When ordered CdSe0.5Te0.5 in P3m1, No. 156 is calculated with PBE+D3(BJ), the cell volume per atom is 31.9 A^3/atom.
When BaSrRu2O6 in Imm2 (-2% biaxial strain in the (001) plane) is calculated with WC, the net magnetization is 0.30 μB/atom.
When ordered Ba0.5Sr0.5TiO3 in Pmm2, No. 25 (at 9 GPa) is calculated with HSE06, the calculated band gap is 3.34 eV. In the lab, Ba0.5Sr0.5TiO3 (alloy, Pm-3m) shows a band gap of 3.46 eV (film, optical absorption edge).
We ran GW (G0W0 from PBEsol) on ordered W0.5Mo0.5Se2 in P-6m2, No. 187 and found that its calculated band gap is 1.15 eV. As measured, W0.5Mo0.5Se2 (monolayer, P63/mmc) has an optical gap of 1.57 eV (monolayer, 300 K, photoluminescence).
We ran r2SCAN on ordered K0.5Na0.5NbO3 in R3m, No. 160 (+1.2% shear strain between [0001] and [1-100]) and found that its calculated lowest direct bandgap is 2.831 eV.
When Sr2NCl in R-3m, No. 166 (-2% biaxial strain in the (0001) plane) is calculated with PBEsol, the static relative permittivity is 14.7.
We ran GFN1-xTB (tight binding) on AlB5N6 in Cm, No. 8 (+1.6% biaxial strain in the (001) plane) and found that its energy difference ΔE with respect to the unstrained lattice is 7.718 meV/atom and its avg. in-plane stress (+ = tension) is 11.08 GPa.
When GaLiSiO4 in C2/m, No. 12 (at 4 GPa) is calculated with PBEsol, the maximum first-shell bond length around oxygen is 1.686 Å and the ΔV/V_0 is -2.735 %.
When SnCd3Sc2O8 in Cm, No. 8 (+1% uniaxial strain along [001]) is calculated with r2SCAN, the unit-cell parameter a is 18.36 Å, the unit-cell edge length b is 3.351 Å, the c is 6.443 Å, the density is 5.712 g/cc, the mean NN distance is 2.085 Å and the shortest O–neighbor distance in the first coordination shell is 1.980 Å.
When WCdMgGeO6 in R3, No. 146 is calculated with PBEsol, the electron band mass is 1.11 m_0.
We ran PBE on NbP in I41md, No. 109 (+1% biaxial strain in the (001) plane) and found that its energy difference ΔE with respect to the unstrained lattice is 3.138 meV/atom and its avg. in-plane stress (+ = tension) is 3.171 GPa.
We ran PET-MAD-S 1.6 (machine-learned potential) on NbHf2ZrN4 in Cmmm, No. 65 (remark: without LO-TO splitting) and found that its highest Γ-point phonon frequency is 515 cm^-1.
We ran SCAN on ordered W0.6Mo0.4 in Fmmm, No. 69 (-1% biaxial strain in the (001) plane) and found that its electronic DOS in a window of about ±0.2 eV centered on the Fermi energy is 0.486 states/eV per atom.
We ran LDA on vacancy-ordered double perovskite PtCs2Cl6 (+1% uniaxial strain along [111]) and found that its hole conductivity effective mass (directional harmonic mean) is 3.252 m_0.
When GaInNAs in I212121, No. 24 is calculated with PBE, the calculated band gap is 0.00 eV.
We ran r2SCAN on VTiO4 in Cmmm, No. 65 and found that its electronic DOS in a window of about ±0.2 eV centered on the Fermi energy is 0.446 states/eV per atom, its spin polarization near the Fermi level is 100 % and its highest spin moment of any atom is 1.015 μB.
We ran r2SCAN+D3(BJ) on cubic K2SiF6 in Fm-3m, No. 225 and found that its calculated lowest direct bandgap is 8.153 eV. Experiment gives it an optical gap of 9.6 eV (powder, 7.3 K, exciton peak in synchrotron VUV luminescence excitation spectrum).
We ran r2SCAN on antifluorite Be2C (-1.5% uniaxial strain along [111]) and found that its electron band mass is 0.29 m_0.
We ran GFN1-xTB (tight binding) on GaB3N3P in P3m1, No. 156 (remark: doubtful: it relaxed to a cell whose proportions differ from the given one's by over 8%) and found that its cell volume per atom is 11.2 A^3/atom.
We ran PBE on MgGeSn2N4 in C2, No. 5 (+4.5% shear strain between [001] and [010]) (remark: doubtful) and found that its electron band mass is 0.46 m_0.
We ran optB88-vdW on PtSeTe in P3m1, No. 156 (-3.6% biaxial strain in the (10-10) plane, other dimensions held) and found that its electronic DOS in a window of about ±0.2 eV centered on the Fermi energy is 0.362 states/eV per atom, its energy difference ΔE with respect to the unstrained lattice is 29.25 meV/atom and its avg. in-plane stress (+ = tension) is -5.992 GPa.
We ran r2SCAN+D4 on rhombohedral BiAlO3 in R3c and found that its cell volume per atom is 10.9 A^3/atom.
We ran PBE+D3(BJ) on InLiO2 in P4/nmm, No. 129 and found that its electron band mass is 0.43 m_0.
When PbNbSr2O6 in P4/mmm, No. 123 is calculated with PBEsol, the formation enthalpy is -2.39 eV per atom.
When ordered SrHf0.5Ti0.5O3 in I4/m, No. 87 (-1.5% biaxial strain in the (001) plane, other dimensions held) is calculated with PBEsol, the mean NN distance is 2.077 Å, the shortest O–neighbor distance in the first coordination shell is 1.937 Å and the maximum first-shell bond length around oxygen is 2.065 Å.
We ran LDA on Cd3F2Br4 in I4/mmm, No. 139 (remark: doubtful; without LO-TO splitting) and found that its highest Γ-point phonon frequency is 517 cm^-1.
When GeSi3 in Cm (+2% uniaxial strain along [001]) is calculated with GFN1-xTB (tight binding), the cell volume per atom is 24.5 A^3/atom.
We ran PBE0@PBE on ordered InSe0.5S0.5 in R3m, No. 160 and found that its calculated lowest direct bandgap is 1.746 eV.
When Hg2CdTe3 in C2, No. 5 (+3% uniaxial strain along [100]) is calculated with revPBE, the calculated lowest direct bandgap is 0.851 eV.
When Ni3Si in Pm-3m, No. 221 is calculated with PBE, the density is 7.865 g/cc, the mean NN distance is 2.479 Å, the unit-cell parameter a is 3.506 Å and the mean distance between the silicon site and the 12 closest atoms is 2.479 Å. When it is measured, the density is 7.905 g/cm³ (Cu3Au type) and a = 3.504 Å.
When In4N3As in P3m1, No. 156 is calculated with PBEsol, the cell volume per atom is 18.1 A^3/atom.
We ran rigid-ion Morse (force field) on ordered Sn0.5Si0.5O2 in F-43m, No. 216 and found that its compression modulus is 98 GPa.